crystal & symmetry & case & method & remark & result & expt. \\
\hline
AcAlO3 & Pm-3m & - & r²SCAN & - & r2SCAN full-QHA average linear CTE at 300 K 9.6 ×10⁻⁶ K⁻¹; fraction of the positive contribution to thermal expansion canceled by modes with negative Grüneisen parameters at 300 K (r2SCAN) 0.00 % & - \\
AlGaTe$_3$ & Cc & - & Boltzmann equation in the hybrid HSE06 & - & κ$_C$/(κ$_P$ + κ$_C$) at 300 K (phonon BTE, HSE06) 1.15 %; ratio of largest to smallest principal lattice thermal conductivity at 300 K from the phonon Boltzmann equation at the HSE06 level 1.52; lattice thermal conductivity along the least conductive direction at 300 K (BTE, HSE06) 3.09 W/(m K); mode-averaged phonon linewidth normalized by frequency at 300 K with the HSE06 hybrid functional 1.0 %; HSE06 lattice thermal conductivity κ$_{lat}$ at 300 K, averaged over x, y and z 3.87 W/(m K) & - \\
alpha-I$_3$LaO$_9$ & - & - & r²SCAN & - & shear modulus 23 GPa; elastic modulus 58 GPa & - \\
rhombohedral silver antimony telluride(01$\bar{1}$5) & - & - & r2SCAN+rVV10 & perhaps lowered by a distortion & surface energy 0.41 J/m^2 & - \\
HgO & P63mc & - & HSE06 & - & calculated electronic band gap 0.00 eV & HgO (Pnma): band gap 1.9 eV (powder) \\
Ag$_2$CdSnTe$_4$ & I$\bar{4}$ & pair: Ag Cd & a learned potential & - & ML-potential energy change for the most favourable interchange of two atoms (ML-relaxed cells, not DFT-relaxed) 0.25 eV; ΔE of the lowest-energy other atomic arrangement vs. the reference crystal by machine-learning force field (minimal cells, or any cell if clearly more stable than the reference, MLFF-relaxed and not DFT-relaxed) 5 meV per atom & - \\
MgMo$_3$S$_4$ & P$\bar{1}$ & - & r²SCAN & - & calculated electronic band gap 1.34 eV & - \\
CdHgS$_2$ & P3m1 & - & Boltzmann equation in r2SCAN & - & fractional contribution of intermode tunnelling to κ$_{ph}$ at T = 300 K from the phonon Boltzmann equation in r2SCAN 5.00 %; ratio of the largest to the smallest principal lattice thermal conductivity at 300 K calculated with r2SCAN 1.52; lattice thermal conductivity along the least conductive direction at 300 K (r2SCAN) 1.34 W/(m K); r2SCAN average phonon linewidth-to-frequency ratio at 300 K 4.4 %; r2SCAN BTE lattice thermal conductivity at 300 K, averaged over x, y and z 1.80 W/(m K) & - \\
stishovite (SiO2) & P42/mnm & - & phonons at Γ and the response to a field (r2SCAN) & - & static dielectric constant used in AMSET 10.6; effective polar phonon energy 120 meV & - \\
epsilon-dititanium nitride & P4$_2$/mnm & - & r²SCAN & - & current spin polarization (I$_{maj}$ − I$_{min}$)/(I$_{maj}$ + I$_{min}$) 0.00 %; minimum plasma frequency over all directions 3.14 eV; largest principal value of the plasma frequency tensor 5.19 eV; ρ$_{0λ}$ 13.0 10⁻¹⁶ Ω m²; ρ$_{0λ}$ along the optimal transport axis 7.4 10⁻¹⁶ Ω m²; product of bulk resistivity and mean free path along the least favourable axis 20.7 10⁻¹⁶ Ω m² & - \\
Ca2GaPN4 & Pmn21 & - & DD-r2SCANH with spin-orbit coupling & - & calculated electronic band gap 3.20 eV & - \\
GaHoPd & Pnma & - & r²SCAN & - & Fermi velocity v$_F$ 4.79 10⁵ m/s & - \\
YPt2Si & Pnma & - & r²SCAN & - & total magnetic moment per atom 0.00 Bohr magnetons per atom & - \\
CaCuV2O7 & P2/c & - & r2SCAN+U with independent particles and r2SCAN+U's gap, where absorption reaches 1 per μm & by direct transitions alone, 0.11 eV above the indirect gap & E(α = 1 μm⁻¹) 2.32 eV & - \\
chalcopyrite BeGeP$_2$ & - & - & an optimally tuned hybrid (PBE-based, with a spin-orbit correction) & - & calculated energy difference ΔE$_g$ between the smallest direct and fundamental band gaps using the optimally tuned (OT) hybrid 0.33 eV & - \\
N$_3$PSi & Cc & - & r²SCAN & - & total magnetic moment per atom 0.00 Bohr magnetons per atom & - \\